Calculated properties

B2 iron rhodium was studied in SevenNet-0 (machine-learned potential), where its average volume per atom equals 13.7 Å³/atom. Measurements on it find a volume of 13.41 Å³/atom (diffraction).